DFT results

- trigonal SbBN2 [No. 156], C_N center (site 4 of 4), site fraction 1/16: rev-vdW-DF2 DOS within ~0.4 eV of EF 0.129 states/eV per atom
- (100) orthorhombic HfPtGe2 surface [No. 31], 5.7-Å-thick slab: r2SCAN+rVV10+SOC (remark: doubtful) DOS within ~0.2 eV of EF 0.277 states/eV per atom
- CsNbO3 [Pm-3m]: PBEsol VRH shear modulus G 118.4 GPa, E_VRH 291.6 GPa, single-crystal elastic constant C11 353.3 GPa, single-crystal elastic constant C12 94.48 GPa, single-crystal elastic constant C44 111.6 GPa, Poisson's ratio (Voigt–Reuss–Hill average) 0.231
- (110) cubic HfCu surface [No. 221], 4.5-Å-thick slab: PBE E_vac − EF 3.91 eV
- monoclinic ordered Sn2Si0.5Ge0.5N4 [No. 6], Al_Sn center (site 3 of 4), Al doping level: 25%: HSE06 calculated maximum gap around the Fermi energy 0.991 eV, calculated energy separation between the highest filled and lowest empty states 0.000 eV, largest local magnetic moment (spin contribution) 0.359 μB
- tetragonal TiRuIrAl [No. 99]: PBEsol DOS within ~0.4 eV of EF 0.429 states/eV per atom, VRH shear modulus G 115.0 GPa, E_VRH 297.3 GPa, single-crystal elastic constant C11 349.8 GPa, single-crystal elastic constant C12 198.5 GPa, single-crystal elastic constant C13 154.9 GPa
- SnScSbTe4, free-standing 2D crystal: optB88-vdW calculated band gap 0.89 eV
- hexagonal BaAu2 [No. 191]: LDA DOS within ~0.4 eV of EF 0.335 states/eV per atom
- rhombohedral Sb2Te3 (antimony telluride) [No. 166], free-standing 2D crystal, 2-layer-thick film: PBE+D4 EA 4.27 eV
- ordered Mg0.5Cd0.5Cl2, free-standing 2D crystal: vdW-DF2 calculated maximum gap around the Fermi energy 4.586 eV, calculated energy separation between the highest filled and lowest empty states 4.586 eV
- (11-20) trigonal MgHgZnS3 surface [No. 156], 7.9-Å-thick slab: PBEsol nearest-neighbor distance averaged over all atoms 2.356 angstrom, slab thickness d between the centres of the outermost atoms 6.791 angstrom, minimum atomic pair distance r_min 2.243 angstrom
- Cd3Hg3Se2Te4 [P1]: PBEsol a 4.505 angstrom, lattice constant b 7.798 angstrom, lattice parameter c 11.90 angstrom
- Pb2SSe [R-3m], (11-20) surface, 8.6 Å film: PBE nearest-neighbor distance averaged over all atoms 2.786 angstrom, slab thickness d between the centres of the outermost atoms 6.495 angstrom, minimum atomic pair distance r_min 2.747 angstrom
- orthorhombic Fe3Co3IrIn [No. 47]: PBEsol ρ 10.83 g/cm^3, nearest-neighbor distance averaged over all atoms 2.465 angstrom, a 2.924 angstrom, lattice constant b 4.148 angstrom, lattice parameter c 8.236 angstrom, average nearest-neighbor distance around Ir (CN = 8) 2.552 angstrom
- tetragonal SrTiO3 (strontium titanate) [No. 127], Cl_O center (site 2 of 2), site fraction 1/18: PBEsol substitution energy E_sub 3.53 eV
- orthorhombic ordered Ga0.6Al0.4P0.4As0.6 [No. 44]: PBE bulk modulus K 69 GPa
- NiCu2 [Fm-3m], Co substituting for Ni, 1 in 8: AM05 (remark: doubtful: it includes the strain energy of another functional's geometry) substitution energy E_sub 0.77 eV
- orthorhombic Cu2Ag2In3Sn [No. 25]: RPBE (remark: doubtful: it includes the strain energy of another functional's geometry) ΔHf 0.04 eV/atom
- tetragonal ordered K0.5Na0.5Au [No. 123]: RPBE DOS within ~0.2 eV of EF 0.139 states/eV per atom
- cubic C (carbon) [No. 227], (110)-oriented surface, 18.9 Å slab, dangling bonds saturated with H: HSE06@PBE calculated band gap 2.66 eV; vs experiment: bulk C (diamond, Fd-3m): band gap = 5.5 eV (bulk)
- Mg3Sn, (0001) slab, thickness ~13 Å, In replacing the outermost Mg atoms: PBE (remark: doubtful) DOS within ~0.2 eV of EF 0.453 states/eV per atom
- trigonal ordered Sn0.25Si0.25Ge0.5 [No. 156], In_Si center (site 3 of 3), site fraction 1/9: PBE substitution energy E_sub 0.04 eV
- (001) monoclinic ordered Hf0.5Ti0.5O2 surface [No. 4], 5.0-Å-thick slab: LDA (remark: doubtful: it includes the strain energy of another functional's geometry) E_surf 2.71 J/m²
- rock-salt NbC [Fm-3m]: PBE volume per atom 11.2 Å³ per atom; vs experiment: volume = 11.16 Å³/atom (diffraction)
- Mg2In [P-62m], Au substituting for Mg (12-fold site), 8.33% Au: PBEsol a 8.232 angstrom, lattice parameter c 3.348 angstrom, average distance from the dopant site to its 12 nearest neighbors 3.096 angstrom, change in cell volume per atom -2.590 %
- GeSb2Se2Te2 [R3m]: HSE06 calculated maximum gap around the Fermi energy 0.553 eV, calculated energy separation between the highest filled and lowest empty states 0.553 eV
- rhombohedral NaTaN2 [No. 166]: HSE06@PBE calculated Eg^dir 3.147 eV
- Sc3In4GaBAl3N12 [P3]: r²SCAN harmonic average of the effective mass of holes over crystal directions 0.756 m₀, alloy formation enthalpy from the P31m parent compounds Sc3Ga5BAl3N12 and Sc3In5BAl3N12 -6.003 meV per atom
- (001) orthorhombic Ni2CuSn surface [No. 63], 8.6-Å-thick slab: PBE E_surf 1.13 J/m²
- tetragonal SrFI [No. 129], free-standing 2D crystal, 2-layer-thick film: PBE+D3(BJ) EA 2.21 eV
- (11-20) rhombohedral Co6Cu surface [No. 166], 4.9-Å-thick slab: PBEsol DOS within ~0.2 eV of EF 1.023 states/eV per atom, degree of spin polarisation around EF -66.75 %, largest local magnetic moment (spin contribution) 1.844 μB
- FeAs2 (iron diarsenide), (100) slab, thickness ~10 Å, P replacing the outermost As atoms: LDA E_vac − EF 4.96 eV